{"formula": "NiAuCuIn", "sg": "P4222", "xc": "HSE06", "theoretical electronic band gap [eV]": 0.00}
{"formula": "cubic perovskite SrTaO3", "case": "(110) in-plane biaxial strain of +4.5%, no out-of-plane cell relaxation", "xc": "r2SCAN+SOC", "theoretical electronic band gap [eV]": 0.00}
{"formula": "Mg2CdZnTe4", "sg": "I-42m", "case": "+1% (001) biaxial strain", "xc": "HSE06", "theoretical electronic band gap [eV]": 2.39}
{"formula": "VMo2C2", "sg": "R-3m", "xc": "HISS", "theoretical electronic band gap [eV]": 0.00}
{"formula": "LaIrAs", "sg": "I41md", "case": "under uniaxial strain of -4.5% in the [100] direction, other dimensions fixed", "xc": "r2SCAN", "theoretical electronic band gap [eV]": 0.00, "observed": "unstrained LaIrAs (I41md): band gap 0 eV (a metal, no gap)"}
{"formula": "MnPtCu2", "sg": "P4/mmm", "case": "under an applied pressure of 5 GPa", "xc": "mTASK", "theoretical electronic band gap [eV]": 0.00}
{"formula": "MgFeIrSn", "sg": "F-43m", "xc": "optB86b-vdW+SOC", "theoretical electronic band gap [eV]": 0.00}
{"formula": "Gd2C (digadolinium carbide)", "sg": "R-3m", "case": "uniaxial [0001] strain of -2%", "xc": "PBEsol+SOC", "theoretical electronic band gap [eV]": 0.00}
{"formula": "TaZr2S2Se4", "sg": "P3m1", "xc": "rev-vdW-DF2", "theoretical electronic band gap [eV]": 0.00}
{"formula": "Al7P6Sb", "sg": "Cm", "xc": "HSE06", "theoretical electronic band gap [eV]": 1.21}
{"formula": "C4H5BrClN3", "sg": "P-1", "case": "+4.5% (001) biaxial strain", "xc": "HISS", "theoretical electronic band gap [eV]": 4.15}
{"formula": "Cs4Ag2AsP", "sg": "Amm2", "xc": "mTASK", "theoretical electronic band gap [eV]": 2.21}
{"formula": "Ba2In2O5", "sg": "Ima2", "case": "+1% biaxial strain in the (001) plane, other dimensions held", "xc": "HSE06", "theoretical electronic band gap [eV]": 2.13, "observed": "Ba2In2O5 (Ima2): optical gap 2.94 eV (at an unstated temperature, by diffuse reflectance spectroscopy, on a polycrystal)"}
{"formula": "TiNi6Ge6", "sg": "P6/mmm", "xc": "HISS", "theoretical electronic band gap [eV]": 0.00}
{"formula": "MgReS4", "sg": "Cmmm", "xc": "MGGAC", "theoretical electronic band gap [eV]": 0.00}
{"formula": "In2PbZrO6", "sg": "R3", "case": "in the Sc2PbZrO6 lattice", "xc": "GW (G₀W₀@r2SCAN)", "theoretical electronic band gap [eV]": 4.13}
{"formula": "Sr2Mg2SiGe", "sg": "P21/m", "xc": "PBEsol", "theoretical electronic band gap [eV]": 0.00}
{"formula": "Ba2HFBr2", "sg": "P-4m2", "xc": "r2SCANh", "theoretical electronic band gap [eV]": 4.95}
{"formula": "MoB (molybdenum monoboride)", "sg": "I41/amd", "xc": "r2SCAN", "theoretical electronic band gap [eV]": 0.00, "observed": "band gap 0 eV (α, metallic, no gap)"}
{"formula": "Hf4FeCuP2", "sg": "Pm", "case": "under uniaxial strain of +3% in the [001] direction, other dimensions fixed", "xc": "PBEsol", "theoretical electronic band gap [eV]": 0.00}
{"formula": "ScAgHfS4", "sg": "Imma", "case": "uniaxial [010] strain of -1%", "xc": "HSE06", "theoretical electronic band gap [eV]": 1.62}
{"formula": "CaSc2O4 (calcium scandate)", "sg": "Pnma", "case": "sheared by +3.6% between the [100] and [010] axes", "xc": "MN12-SX", "theoretical electronic band gap [eV]": 5.47}
{"formula": "Ta3Ir4Co", "sg": "P4/mmm", "case": "on the lattice of Ta3Ir4Al", "xc": "PBEsol+DMFT", "theoretical electronic band gap [eV]": 0.00}
{"formula": "In2Ga3N4Sb", "sg": "R3m", "xc": "WC", "theoretical electronic band gap [eV]": 0.00}
{"formula": "VNO5", "sg": "P4/nmm", "xc": "DD-RSH-CAM", "theoretical electronic band gap [eV]": 4.19}
{"formula": "NbMo2Se4Te2", "sg": "P-6m2", "case": "+0.8% uniaxial strain along [11-20]", "xc": "rev-vdW-DF2", "theoretical electronic band gap [eV]": 0.00}
{"formula": "RbCdSbCl6", "sg": "P312", "case": "+2.4% biaxial strain in the (0001) plane", "xc": "ωB97X", "theoretical electronic band gap [eV]": 8.63}
{"formula": "CsNa2P", "sg": "Fm-3m", "xc": "evGW0@r2SCAN", "theoretical electronic band gap [eV]": 2.10}
{"formula": "LiGa3", "sg": "Cmmm", "xc": "AM05", "theoretical electronic band gap [eV]": 0.00}
{"formula": "C7H8O2Te", "sg": "P-1", "case": "uniaxial [010] strain of +1.5%", "xc": "rVV10", "theoretical electronic band gap [eV]": 1.87}
{"formula": "Be4ZnSe5", "sg": "I-4m2", "xc": "HSE06", "theoretical electronic band gap [eV]": 3.42}
{"formula": "PbZrO3", "sg": "P21/m", "case": "+2.4% uniaxial strain along [010]", "xc": "SCAN0", "theoretical electronic band gap [eV]": 4.85}